First-principles data

Task: estimate the r²SCAN result for Mg2Zn4Se2S3Te (Cm, no. 8).
Answer: volume per atom 23.1 Å³ per atom

Q: What does TM give for Ca2AuO2Cl (R-3m, no. 166)?
A: The volume per atom is 18.9 Å³ per atom.

Q: What does rev-vdW-DF2 give for AlIn2Se3 (P1, no. 1)?
A: The volume per atom is 28.2 Å³ per atom.

Q: What does LDA give for UMn4P2 (P4_2/mnm, no. 136)?
A: The volume per atom is 12.1 Å³ per atom.

Task: estimate the r²SCAN result for Ta2TiNb3Mo10 (Amm2, no. 38).
Answer: volume per atom 16.3 Å³ per atom

Task: estimate the r²SCAN result for Nb8SnAu3C4 (Imm2).
Answer: volume per atom 15.2 Å³ per atom

Q: What does PET-MAD-S 1.6+D3(BJ) (machine-learned potential) give for Cd3Zn3Se5Te (Cm)?
A: The volume per atom is 26.2 Å³ per atom.

Task: estimate the SevenNet-l3i5 (machine-learned potential) result for Mn5Fe2Ni3 (P4/mmm, no. 123).
Answer: volume per atom 11.5 Å³ per atom

Q: What does PET-OMat-S (machine-learned potential) give for V3CuAg (Fmm2, no. 42)?
A: The volume per atom is 14.0 Å³ per atom.

Task: estimate the PET-OMAD-S (machine-learned potential) result for Pd2AuCu3 (P4/mmm, no. 123).
Answer: volume per atom 13.3 Å³ per atom

Task: estimate the PBEsol result for Hf4S (P2/c, no. 13).
Answer: volume per atom 20.6 Å³ per atom

Q: What does MACE-MPA-0 (machine-learned potential) give for Sr5Si4 (C2/m, no. 12)?
A: The volume per atom is 29.4 Å³ per atom.

Q: What does r²SCAN give for Co8Ni3 (C2/m)?
A: The volume per atom is 10.7 Å³ per atom.

Task: estimate the PBEsol result for Mg4In2AsPN8 (Pm).
Answer: volume per atom 12.4 Å³ per atom

Q: What does MACE-MPA-0 (machine-learned potential) give for Zn3Hg3Se4Te2 (Cm)?
A: The volume per atom is 29.1 Å³ per atom.

Q: What does MACE-MPA-0 (machine-learned potential) give for W5Mo (P4/mmm)?
A: The volume per atom is 16.0 Å³ per atom.

Task: estimate the PBEsol result for CsRbK2Pt2Te4 (C2, no. 5).
Answer: volume per atom 33.9 Å³ per atom

Task: estimate the PBEsol result for Hf2TiC2 (C2/m, no. 12).
Answer: volume per atom 13.7 Å³ per atom

Task: estimate the MACE-MPA-0 (machine-learned potential) result for V5Al (Cmmm, no. 65).
Answer: volume per atom 13.6 Å³ per atom

Q: What does HSE06 give for GaNbO4 (Pnc2)?
A: The volume per atom is 10.6 Å³ per atom.
Measurements on GaNbO4 (C2) find a volume of 12.59 Å³/atom (diffraction).

Q: What does HSE06 give for Cd4ZnS5 (R3m, no. 160)?
A: The volume per atom is 24.4 Å³ per atom.

Task: estimate the MACE-MPA-0 (machine-learned potential) result for copper germanium selenide (Cmc2_1, no. 36).
Answer: volume per atom 22.3 Å³ per atom
Experimentally, Cu2GeSe3 (Cc) has a volume of 21.48 Å³/atom (293 K, diffraction).

Task: estimate the HSE06 result for Cs4Na4Tl4Bi3Sb (R3m).
Answer: volume per atom 41.6 Å³ per atom

Q: What does r2SCAN+D3(BJ)-ATM give for CuGa2PSeS (C222_1, no. 20)?
A: The volume per atom is 20.0 Å³ per atom.